At the WC level, AgPb₂ in P6/mmm shows a calculated VBM–CBM gap of 0.0 eV.
When unstrained PdS2 (Pbca) is measured, the volume is 18.99 Å³/atom (diffraction). At the vdW-DF-C09 level, palladium disulfide in Pbca ((001) plane strained biaxially by -2.4%) shows a cell volume per atom of 18 Å³ per atom.
At the r²SCAN level, MgZn₄S₅ in R3m (-3.6% uniaxial strain parallel to [112̄0]) shows a cell volume per atom of 20 Å³ per atom.
According to LDA, Li2TaNbO6 in R3 (at 4 GPa) has an ε∞ (isotropic average) of 5.404, an isotropically averaged refractive index n(λ → ∞) of 2.325 and a signed birefringence (nε − nω) of 0.011.
At the HSE06@PBE level, Na₂TaNbO₆ in P4/mmm shows a calculated direct gap Eg,dir of 3.836 eV.
At the EAM (force field) level, NiCu₃ in Cmmm shows a cell volume per atom of 12 Å³ per atom.
According to PET-OMat-S (machine-learned potential), Co₄HfZrSi₄ in Cmmm has a bulk elastic modulus of 180 GPa.
According to PBE, Li2IrMoO6 in R-3 has a formation energy from the elements of -1.6 eV per atom.
According to PBEsol, NbZn₂ in Fd3̄m has an aggregate compressional wave velocity VP of 5.801 km/s, a speed of sound (shear waves, polycrystal) of 3.349 km/s and a θD from elastic constants of 454.5 K.
According to SevenNet-0 (machine-learned potential), hexagonal tungsten carbide (applied [11̄00]–[112̄0] shear of +3.6%) has an energy difference ΔE with respect to the unstrained lattice of 4.467 meV/atom and a shear component of the stress tensor of 3.729 GPa.
At the HSE06@PBE level, InGa₂P₃ in Imm2 ((001) plane strained biaxially by +2%, remaining dimensions unchanged) shows a calculated direct gap Eg,dir of 1.799 eV.
At the LDA level, fct CoPt (spins antiparallel between neighbouring (100) planes) (remark: doubtful: it includes the strain energy of another functional's geometry) shows an E − E(FM start) of 72.64 meV per Co atom.
At the PET-MAD-S 1.6 (machine-learned potential) level, Ba₂NF in P3̄m1 shows a formation energy from the elements of -2.0 eV per atom.
According to PBEsol, MgZnSi2O6 in Cm (+1.5% biaxial strain in the (100) plane) has a cell volume per atom of 10 Å³ per atom.
At the PBEsol level, ScMnSi in P6̄2m (spins antiparallel between neighbouring (0001) planes) shows a total magnetic moment per atom of 0.0 μ_B/atom.
According to PBEsol, sodium carbonate in C2/m ((001) plane strained biaxially by -1.5%) has an effective mass of electrons of 0.62 m₀.